compound & symmetry & system & method & remark & result & expt. \\
\hline
Heusler GaPd2Li & - & wavelength: 633, thickness: 10 & PBEsol & - & b* 6; CIE 1976 a,b chroma 8; fraction of incident solar radiation absorbed by a flat surface 31 %; visible light transmittance of a film 10 nm thick 40 %; spectral bandwidth of optical hyperbolicity 0.00 eV; polarised reflectance contrast ΔR at 633 nm 0 points & - \\
orthorhombic NiCoFeMn2 & #63 & - & r2SCAN & - & total magnetic moment per atom 0.00 μB/atom & - \\
rhombohedral LiScS2O8 & #146 & - & HSE06 & - & calculated minimum direct band gap 6.77 eV & - \\
RbKCeTeO6 & R3 & - & r²SCAN+rVV10 & - & total magnetic moment per atom 0.00 μB/atom & - \\
monoclinic Sn2Tl2S3 & #15 & - & r²SCAN+rVV10 & - & largest principal effective mass of holes 6.22 mₑ; separation ΔE between the top valence band and the next lower band at the hole band edge 0.68 eV; minimum interband spacing to the next-higher band over near-edge electron states 0.47 eV; closest approach in energy of the top valence band to the next lower band around the VBM 0.00 eV; energy separation between the CBM and the opposite-spin conduction band edge 0.00 eV; depth of the highest opposite-spin valence state below the valence band maximum 0.00 eV & - \\
tetragonal NbAuO2Br4 & #131 & - & r²SCAN+rVV10 & - & average volume per atom 34.2 Å3/atom & - \\
orthorhombic TaCu2RbS4 & #40 & - & HSE06 & - & calculated energy gap 3.12 eV & - \\
orthorhombic InCaBrCl2 & #63 & - & r²SCAN+rVV10 & - & formation enthalpy -1.94 eV atom⁻¹ & - \\
cubic BeBa2Cl6 & #225 & - & LDA & - & TD-DFT optical penetration depth δp at λ = 30.4 nm 85.5 nm; TD-DFT optical penetration depth δp at λ = 58.4 nm 6.1 nm; TD-DFT reflectivity R at λ = 30.4 nm 0.66 %; TD-DFT reflectivity R at λ = 58.4 nm 23.8 %; 1/e absorption depth at 30.4 nm normalised to that at 58.4 nm 14.0 & - \\
cubic IrCaSb & #216 & - & PBEsol & - & B0 94 GPa & - \\
WC-type MoN & - & - & r2SCAN & - & total magnetic moment per atom 0.00 μB/atom & - \\
triclinic Pb6B10O21 & #2 & - & r2SCAN & - & average volume per atom 12.4 Å3/atom & volume 12.25 Å³/atom (diffraction) \\
half-Heusler SnPtMg & - & pH: 7 & a Pourbaix diagram (r²SCAN, with tabulated energies of ions and oxides) & - & Pourbaix decomposition energy at pH 7 and 1.23 V 3.59 eV atom⁻¹; mole fraction of constituent elements other than O and H leached or evolved as gas at 1.23 V, pH 7 33 %; Pilling–Bedworth ratio for the O-containing solids formed at pH 7 and 1.23 V 1.1 & - \\
orthorhombic InTeCl & #31 & - & HSE06+D3 & - & calculated minimum direct band gap 2.90 eV; ρ 4.70 g/cm3 & - \\
orthorhombic Cu2Rb2GeS4 & #21 & - & rev-vdW-DF2 & - & average volume per atom 24.6 Å3/atom & - \\
triclinic HgIO3 & #2 & - & r²SCAN+rVV10 & - & maximum zone-center phonon frequency without the nonanalytic correction 807 1/cm; position of the strongest Raman peak between 120 and 400 cm⁻¹ 291 1/cm; differential Raman cross-section per unit volume of the most intense peak between 120 and 400 cm⁻¹ 197.3 10⁻⁹ per cm and steradian; total Raman scattering efficiency in the 120–400 cm⁻¹ range (excluding LO modes) 905.5 10⁻⁹ per cm and steradian; fraction of the full spectrum's integrated Raman intensity due to the strongest line from 120 to 400 cm⁻¹ 4 % & - \\
Na3AlP2 & Ibam & - & r2SCAN & - & ρ 1.96 g/cm3; energy relative to competing phases -67 meV atom⁻¹; E_coh 2.92 eV atom⁻¹ & density 1.94 g/cm³ (orthorhombic, X-ray density) \\
Ga2S3 & R-3m & - & r²SCAN+rVV10 & - & ρ 4.15 g/cm3; energy relative to competing phases 145 meV atom⁻¹; E_coh 3.73 eV atom⁻¹ & Ga2S3 (Cc): cohesive energy 3.92 eV per atom (heats of formation); Ga2S3 (α): density 3.65 g/cm³ \\
orthorhombic RbIO3 & #36 & - & HSE06 & - & calculated minimum direct band gap 3.83 eV; calculated band gap in the presence of spin-orbit coupling 3.66 eV & RbIO3 (R3m): optical gap 4.0 eV (at an unstated temperature), band gap 4.0 eV (powder) \\
tetragonal PbAg2Br4 & #139 & - & r2SCAN & without LO-TO splitting & highest phonon wavenumber at q = 0 (without LO–TO splitting) 116 1/cm & - \\
rhombohedral MgCaLi2Cl6 & #146 & - & r2SCAN & - & average volume per atom 21.6 Å3/atom & - \\
monoclinic CaI2O6 & #4 & - & G₀W₀@r²SCAN (with r²SCAN's spin-orbit coupling added) & - & smallest direct bandgap in single-shot GW (G₀W₀) with spin–orbit effects 6.33 eV; calculated Eg,dir − Eg (G0W0+SOC) 0.03 eV & - \\
orthorhombic AlNaF4 & #63 & - & r²SCAN+rVV10 & - & total magnetic moment per atom 0.00 μB/atom & - \\
triclinic ZnLiI5 & #1 & - & r2SCAN & - & ρ 4.24 g/cm3; E_coh 2.01 eV atom⁻¹ & - \\
orthorhombic AlBeF5 & #36 & - & r²SCAN, of the electrons alone, at long wavelengths & - & optical anisotropy Δn 0.006; refr. index 1.332 & - \\
cubic Tc3Ti & #225 & - & anisotropic Eliashberg theory in PBEsol & - & superconducting critical temperature Tc (anisotropic Migdal–Eliashberg) 12.6 K & Ti0.25Tc0.75 (alloy, bcc, Im-3m): superconducting temperature 5.1 K (polycrystal, as-cast, inductive) \\
monoclinic NpNa5O6 & #12 & - & r2SCAN & - & average volume per atom 12.8 Å3/atom & volume 13.07 Å³/atom (298 K, diffraction) \\
tetragonal AuMn2RbAs2 & #139 & - & r²SCAN+rVV10 & - & average volume per atom 24.7 Å3/atom & - \\
hexagonal AlPtY & #189 & - & r2SCAN & - & total magnetic moment per atom 0.00 μB/atom & - \\
SrAu2O4 & I41/a & - & r2SCAN & - & B0 109 GPa & - \\
rhombohedral KF3 & #166 & - & HSE06, of the electrons alone, at long wavelengths & - & optical anisotropy Δn 0.614; refr. index 1.543 & - \\
orthorhombic AlGaSiO4 & #33 & - & r2SCAN & - & average volume per atom 14.4 Å3/atom & - \\